How well do first-principles methods describe LBO (LiB3O5) (Pna21)?

Formation energy: measured: -2335.9 kJ/mol, or -2.69 eV/atom (formation enthalpy, orthorhombic, 298 K); -1113.7 kcal/mol for Li2B6O10, or -2.683 eV/atom (formation enthalpy, polycrystal, 298 K, solution calorimetry) | calculated: PET-OMat (a learned potential that was trained on PBE), at its own relaxed structure and not DFT's -2.424 eV/atom; r2SCAN+D3 -2.604 eV/atom; BEEF-vdW -2.411 eV/atom; vdW-DF3-opt2 -2.562 eV/atom; DFT-r2SCAN -2.587 eV/atom; PBE0 -2.52 eV/atom; rVV10 -2.537 eV/atom; vdW-DF2 -2.638 eV/atom; optB86b-vdW -2.537 eV/atom; DFT-PBEsol -2.478 eV/atom; r2SCANh -2.61 eV/atom; DFT (LDA) -2.716 eV/atom; DFT-HSE06 -2.519 eV/atom; DFT-PBE -2.414 eV/atom
Volume: measured: 9.09 Å³/atom (98 K, diffraction) | calculated: rev-vdW-DF2 8.97 Å³/atom; LAK 8.92 Å³/atom; vdW-DF2 9.25 Å³/atom; PBE0 8.92 Å³/atom; DFT (LDA) 8.57 Å³/atom; DFT-PBE 9.2 Å³/atom; DFT-r2SCAN 8.88 Å³/atom; r2SCAN+D4 8.79 Å³/atom; MS2 8.84 Å³/atom; PBE+D3 8.96 Å³/atom; r2SCAN0 8.73 Å³/atom; DFT-HSE06 8.93 Å³/atom; SCAN 8.81 Å³/atom; DFT-PBEsol 8.94 Å³/atom
Static dielectric constant: measured: 7 (single crystal, along y, 298 K, at 1 kHz, approximate, loss 0.05) | calculated: DFT-r2SCAN 5.55; r2SCANh 5.5
Density: measured: 2.475 g/cm³ (orthorhombic, single crystal) | calculated: DFT-r2SCAN 2.48 g/cm³; DFT-HSE06 2.47 g/cm³; r2SCANh 2.5 g/cm³; r2SCAN+rVV10 2.51 g/cm³
Lattice thermal conductivity at 300 K: measured: 3.5 W/(m K) (thermal conductivity, single crystal, direction-dependent); 3.6 W/(m K) (thermal conductivity, single crystal, direction-dependent) | calculated: Boltzmann equation in r2SCAN 5.72 W/(m K); Boltzmann equation in PET-MAD, on a structure that the potential relaxed and DFT didn't, by the Boltzmann equation in a learned potential 4.74 W/(m K); DFT-r2SCAN 5.7 W/(m K)